First-principles data

Task: estimate the r²SCAN result for ordered PtPdGe$_{0.5}$Si$_{1.5}$ (space group #6) (at 10 gigapascals).
Answer: density of states within about 0.2 eV of the Fermi energy 0.224 states/eV per atom

Q: What does PBE give for ordered MgSn$_{0.5}$Ge$_{0.5}$O$_3$ (space group #146) (+1% axial strain in the [11-20] direction)?
A: The mean transverse strain ε$_{trans}$ is -0.277 %.

Task: estimate the PBEsol result for barium manganese arsenide (BaMn$_2$As$_2$) (space group #139).
Answer: density of states within about 0.2 eV of the Fermi energy 0.215 states/eV per atom and max. atomic spin moment m$_s$ 3.203 μ_B
In the lab, it shows an ordered moment of 3.9 μB (ThCr2Si2 type, for Mn).

Q: What does r2SCAN+rVV10 give for scandium indium oxide (ScIn$_3$O$_6$) (space group #164)?
A: The electron effective mass is 0.27 m0.